Simulation summary

We ran PBE+SOC on SnGe in R-3m and found that its density of states within about 0.2 eV of the Fermi level is 0.043 states/eV per atom.
We ran GGA-PBEsol on B8 FeO in P63/mmc (+4.5% uniaxial strain along [11-20], other dimensions held) and found that its density of states within about 0.2 eV of the Fermi level is 0.847 states/eV per atom, its mean Fermi velocity is 1.851 10⁵ m/s and its largest spin moment on one atom is 3.387 μB. Experiment gives FeO (Fm-3m) an ordered moment of 4.03 μB (for Fe, for the composition Fe₀.₉₉O, at 8 K, by neutron diffraction, on a powder).
We ran SCAN on VTaZrSc in Pmm2 and found that its density of states within about 0.2 eV of the Fermi level is 0.983 states/eV per atom and its mean Fermi velocity is 3.318 10⁵ m/s.
We ran PBE+U on Cr2CaBaO6 in P4/mmm (-3% biaxial strain in the (001) plane) (remark: not the ground state) and found that its density of states within about 0.2 eV of the Fermi level is 0.212 states/eV per atom and its spin polarisation near the Fermi level is 48.19 %.